Within r²SCAN+rVV10, the (100) surface of Bi3SbO7 [P-1] (against: water) (remark: from the mean of two faces 1.4 eV apart) is found to have a semilocal ionisation energy of 5.58 eV and a semilocal electron affinity of 2.72 eV.
Within r²SCAN, CaPtGe [No. 62] (face: (1 0 1)) is found to have a share of the equilibrium shape on {101} of 45 %.
Within r²SCANh, Sr7PbNb16O32 [Cm] is found to have a formation energy of -2.83 eV per atom.
Mg4Se3S [No. 160] (element: Se) was studied in r²SCAN, with a core hole, where its mean Se 3d5/2 binding energy with a core hole equals 52.62 eV and its range of the Se 3d5/2 binding energies over the sites equals 0.08 eV.
Within HSE06+D3, Mg2TeSe [No. 122] is found to have a computed band gap of 3.46 eV.
BaPtSn [No. 198] was studied in r²SCAN, where its density equals 8.20 g/cm³, its energy above competing phases equals -92 meV/atom, its cohesive energy equals 4.62 eV/atom and its states at Fermi level equals 0.20 per eV per atom.
RhBi2 [P-1] was studied in r²SCAN+rVV10, where its depth of a free layer's highest filled level below the vacuum's equals 3.77 eV, its step in the vacuum level across a free layer equals 0.00 eV, its computed excess of a free layer's band gap over the crystal's equals 0.00 eV, its net moment of a free layer equals 0 μB per nm² and its exfoliation energy equals 34.9 meV/Å².
Rb4SeBr2 [No. 141] was studied in r²SCAN+rVV10, where its formation energy equals -1.63 eV per atom.
PdCu2 [No. 164] was studied in r²SCAN, where its formation energy equals -0.05 eV per atom.
Ca2Nd2FeNb3O14 [P2/c] was studied in r²SCAN+U, where its formation energy equals -3.22 eV per atom.
Fe at the Zn position in Cd2ZnTe3 [No. 9] was studied in r²SCAN+rVV10, against HSE06's band edges, where its defect's donor level, below the conduction-band bottom equals 1.35 eV, its defect's acceptor level, above the valence-band top equals 1.61 eV and its defect's deepest level, from the nearer band edge equals 0.41 eV.
Within r²SCAN, In28Ga3SbO48 [No. 2] is found to have a magnetic moment of 0.00 μB per atom.
GaSnTe [R-3m] was studied in HSE06, where its computed band gap equals 0.00 eV.
Within r²SCAN, LaMnSbO6 [No. 149] is found to have a magnetic moment of 0.00 μB per atom.
Within a hybrid's calculation of manganese's light (HSE06 ΔSCF on r²SCAN+U's structure, scaled to measurement), SrZnAs2O7 [No. 14] is found to have an energy of Mn²⁺'s emission of 1.568 eV.
Within r²SCAN+rVV10, Ac3In11 [No. 71] is found to have an elongation of the equilibrium shape of 1.04, a flatness of the equilibrium shape of 1.009, a share of the equilibrium shape on its main form of face of 50 %, a mean surface energy of the equilibrium shape of 0.73 J/m², a formation energy of a 5 nm particle of -0.318 eV per atom and a sphericity of the equilibrium shape of 0.95.
Within the study of adsorption in HSE06+D4 (starting from r²SCAN's structures), the (110) surface of Li2Co3B2 [No. 55] is found to have an adsorption energy of H by HSE06+D4 of -1.05 eV.
Experiment gives PbClF (P4/nmm) a density of 7.12 g/cm³ (matlockite, specific gravity). Within r²SCAN+rVV10, matlockite (PbClF) [No. 129] is found to have a density of 7.24 g/cm³, an energy above competing phases of -47 meV/atom and a cohesive energy of 3.86 eV/atom.
Within r²SCAN+rVV10, AuIn5Te8 [No. 111] is found to have a magnetic moment of 0.00 μB per atom.
Within r²SCANh, Rb2TaNiSe4 [No. 70] (remark: the magnetic order is undecided) is found to have a magnetic moment of 0.12 μB per atom.
MgZnSe2 [No. 122] was studied in r²SCAN, where its magnetic moment equals 0.00 μB per atom.
BaZn3ScGaO7 [No. 186] was studied in r²SCAN, where its flatness of the equilibrium shape equals 1.
Within r²SCAN, Ra5Nb5O17 [No. 71] is found to have a shear modulus of 55 GPa and a Young's modulus of 141 GPa.
Within r²SCAN, the (010) surface of Sc5AsS4 [No. 71] is found to have a work function of 2.85 eV.
Hg8Zn3VSe12 [P1] was studied in r²SCAN+rVV10, where its volume equals 26.8 Å³ per atom.
Within the study of adsorption in BEEF-vdW (on RPBE's structures), the (112) surface of SrNi2Si2N [No. 139] is found to have a spread of the adsorption energy of O over BEEF-vdW's ensemble of 0.26 eV, a spread of the adsorption energy of C over BEEF-vdW's ensemble of 0.30 eV and a spread of the adsorption energy of C less that of O over BEEF-vdW's ensemble of 0.43 eV.
CsErCdTe3 [Cmcm] was studied in r²SCAN, where its formation energy equals -1.30 eV per atom.
The (210) surface of MgIn2GeN4 [No. 7] was studied in r²SCAN+rVV10, where its semilocal ionisation energy equals 5.71 eV and its semilocal electron affinity equals 4.20 eV.
The (110) surface of Sr2ZnSi3 [No. 69] was studied in r²SCAN, where its surface energy equals 0.83 J/m².
Within r²SCAN, La3Ni2Ga3 [No. 12] is found to have a formation energy of -0.59 eV per atom.
Within HSE06, Ca2SnO4 [Pbam] is found to have an energy of the cheapest swap of two unlike atoms of 2.16 eV.
Within r²SCAN, the (102) surface of NiPdAl2 [No. 123] (no spin) is found to have a surface energy of 1.53 J/m².